DFT results

tetragonal AlBN2 (space group P-4m2), +2.25% shear strain between [100] and [001]
functional: HSE06+BSE
refractive index at 589 nm including excitonic effects: 2.220

monoclinic Mg4BrClI6 (space group Cm)
functional: SCAN+rVV10
V/N: 32.3 Å³/atom

W3Cr (space group Pm-3n)
functional: LDA
remark: doubtful
average DOS within approximately ±0.2 eV of the Fermi level: 0.436 states/eV per atom

tetragonal BaCaAg2Te2F2 (space group P4mm), at 1 GPa
functional: DD-RSH-CAM
computed band-gap energy: 2.73 eV

Ba2LaPt3Sn3 (space group R32)
functional: rev-vdW-DF2
ΔEf: -0.83 eV atom⁻¹

cubic V2MnFe (space group Fm-3m)
functional: revTPSS
net spin moment: 0.12 μB/atom

monoclinic Ba4Sr2Te3S3 (space group Cm)
functional: HSE06
computed band-gap energy: 2.48 eV

tetragonal ZrTiSi (space group I4/mmm), +1.2% biaxial strain in the (001) plane
functional: HSE06
lowest optical-branch frequency at the BZ center (negative for an imaginary mode): 140.5 cm⁻¹

monoclinic YScO4 (space group Cm), +1% biaxial strain in the (010) plane
functional: PBEsol
V/N: 11.6 Å³/atom

lithium niobite (LiNbO2), +2% biaxial strain in the (10-10) plane, other dimensions held
functional: SOGGA
remark: without LO-TO splitting
highest optical phonon frequency at Γ: 687 cm⁻¹

orthorhombic AgSc2In (space group Pmmm)
functional: MS2
average DOS within approximately ±0.2 eV of the Fermi level: 0.686 states/eV per atom
average electron speed at the Fermi level: 3.328 10⁵ m/s

SrCu2Sn2 (space group C2/m), +2% uniaxial strain along [001]
functional: BLYP
average DOS within approximately ±0.2 eV of the Fermi level: 0.438 states/eV per atom
strain energy per atom: 1.717 meV atom⁻¹
σ (uniaxial, tension positive): 1.202 GPa

Sc2TiSnN (space group P4/mmm)
functional: PBEsol
remark: without LO-TO splitting
highest optical phonon frequency at Γ: 541 cm⁻¹

tetragonal HfIr2B2 (space group I4/mmm)
functional: MACE-MPA-0 (machine-learned potential)
VRH shear modulus G: 122.5 GPa
VRH Young's modulus: 318.4 GPa
second-order elastic constant C11: 367.1 GPa
second-order elastic constant C12: 215.0 GPa
second-order elastic constant C13: 190.5 GPa
second-order elastic constant C33: 457.6 GPa

monoclinic Ca2Cu4Te3Se (space group Cm), at 1.5 GPa
functional: GLLB-SC
computed band-gap energy: 1.46 eV

Fr2CuBr5 (space group P4/mmm)
functional: PBEsol
V/N: 36.1 Å³/atom

tetragonal Ni5SiAs (space group P4/mmm)
functional: HSEsol
computed band-gap energy: 0.00 eV

cubic RbBH4 (space group F-43m)
functional: HSE06
calculated density: 1.965 g/cm³
nearest-neighbor distance averaged over all atoms: 1.514 Å
unit cell dimension a: 6.974 Å
average distance from the Rb site to its 12 nearest neighbors: 2.954 Å
lab value: RbBH4 (cubic, Fm-3m): density = 1.92 g/cm³

CaCdVO4 (space group Cm)
functional: revPBE0
computed band-gap energy: 3.86 eV

Hf2S3Se (space group Pm), -1.5% biaxial strain in the (100) plane
functional: r2SCAN+D3(BJ)
remark: without LO-TO splitting
highest optical phonon frequency at Γ: 333 cm⁻¹

InNbO4 (space group P2/c), +3% shear strain between [100] and [010]
functional: PBEsol
remark: without LO-TO splitting
highest optical phonon frequency at Γ: 791 cm⁻¹
lab value: unstrained InNbO4 (P2/c): highest zone-centre phonon = 817 cm⁻¹ (powder, Raman spectroscopy)

rhombohedral NbV2S3 (space group R32)
functional: TM
V/N: 13.9 Å³/atom

tetragonal Ga2At3 (space group I41/amd), +0.75% biaxial strain in the (110) plane
functional: r2SCAN
remark: doubtful
average DOS within approximately ±0.2 eV of the Fermi level: 0.135 states/eV per atom

orthorhombic Na3PSe4 (space group Pmn21), on the lattice of Ag3PSe4
functional: HSEsol
computed band-gap energy: 2.33 eV